Simulation summary

rhombohedral Li2SiSeO6 (R3, #146) by PBE0+SOC -> calculated Eg 6.38 eV
La4PdAg3 (Pmm2), -0.75% biaxial strain in the (001) plane by HSE06 hybrid DFT -> calculated Eg 0.00 eV
orthorhombic Ta6CrMo5 (Immm, #71), +3% (010) biaxial strain by r2SCAN meta-GGA -> calculated Eg 0.00 eV
trigonal TaRuAgO6 (P312, #149) by optB88-vdW -> calculated Eg 0.00 eV
orthorhombic Ga4SnSb2Te (Fmm2, #42), ordered, space group I-42m by HSE06 hybrid DFT -> calculated Eg 0.68 eV
hexagonal Pu2Co (P-62m, #189) by r2SCAN meta-GGA (remark: doubtful: it relaxed to a cell whose proportions differ from the given one's by over 8%) -> calculated Eg 0.00 eV
cubic LaMn7O12, at a pressure of 6 GPa by HSE06 hybrid DFT -> calculated Eg 0.00 eV
monoclinic Ag2ZnSnS3Te (Cm, #8), [100]–[010] shear strain: +1.5% by MN15 -> calculated Eg 2.31 eV
orthorhombic Ag2Te3 (Fdd2, #43), [001]–[100] shear strain: +1.8% by DFT (PBEsol) -> calculated Eg 0.00 eV
trigonal ordered Hf0.6Ti0.4Se1.8Te0.2 (P3m1, #156), uniaxial strain ε = -1.5% along [11-20] by HSE06+D3(BJ) -> calculated Eg 0.00 eV
triclinic Mg2Hg4Se5S (P1, #1) by r2SCANh -> calculated Eg 0.96 eV
P2Br3I3 (P-6), at 3 GPa by DFT-LDA -> calculated Eg 0.00 eV
orthorhombic Ni2AgCu6Sn3 (Imm2, #44), at a pressure of 20 GPa by DFT (PBEsol) -> calculated Eg 0.00 eV
hexagonal Co2Al (P63/mmc, #194), in the unit cell of Pd2Al by r2SCAN meta-GGA -> calculated Eg 0.00 eV
trigonal InGa2Sb3As6 (P3m1, #156) by HSE06+D3(BJ) -> calculated Eg 0.00 eV
orthorhombic Rh2Pt7 (Fmmm, #69) by PBEsol+SOC -> calculated Eg 0.00 eV
triclinic TaVTi2Se8 (P-1, #2) by r2SCAN+rVV10 -> calculated Eg 0.00 eV
D019 Fe3Ga, uniaxial strain ε = +1% along [0001] by TASK -> calculated Eg 0.00 eV
hexagonal BaTiSe3, uniaxial strain ε = -2% along [0001] by rMS-RPBEl -> calculated Eg 0.00 eV; vs experimental value: unstrained BaTiSe3 (P63/mmc): band gap 0.2 eV (polarised FTIR transmission)
orthorhombic ordered Mg0.25Hg0.25Zn0.5Te (Amm2, #38), -1% (010) biaxial strain by r2SCAN meta-GGA -> calculated Eg 0.94 eV
C7H9NO2S (P1), -0.75% biaxial strain in the (100) plane by HSE06+D3(BJ) -> calculated Eg 5.11 eV
tetragonal Hf5Mo2 (I4/mmm, #139), in the unit cell of Ti5Mo2 by DFT (PBEsol) -> calculated Eg 0.00 eV
tetragonal Ni4FeAl5 (P4/mmm, #123) by PBEsol+DMFT -> calculated Eg 0.00 eV
cubic V6PdPt (Pm-3, #200) by OFR2 -> calculated Eg 0.00 eV
Ba5Hf4O13 (I4/mmm), +2% uniaxial strain along [001] by HSE06 hybrid DFT -> calculated Eg 5.11 eV
triclinic C8H9NOS (P-1, #2), at a pressure of 1.5 GPa by r2SCAN+D3(BJ) -> calculated Eg 3.60 eV
monoclinic CH7N7O4 (Pc, #7), at a pressure of 3 GPa by HSE06+D3 -> calculated Eg 3.26 eV
hexagonal CrW3C2N2 (P-6m2, #187) by HSE06 hybrid DFT -> calculated Eg 0.00 eV
cubic Cr3Pd (Pm-3n, #223) by DFT (PBEsol) -> calculated Eg 0.00 eV
tetragonal SrCu2O2 (I41/amd, #141), +1% (100) biaxial strain by HSE06 hybrid DFT -> calculated Eg 3.24 eV; vs experimental value: unstrained SrCu2O2 (I41/amd): band gap 3.3 eV (298 K)
monoclinic ordered Hf0.25Zr0.25Ti0.5SSe (C2/m, #12) by BEEF-vdW -> calculated Eg 0.00 eV
orthorhombic ordered AgGe0.5Si0.5Te2 (Fmm2, #42), uniaxial strain ε = +2% along [001] by mBEEF -> calculated Eg 0.30 eV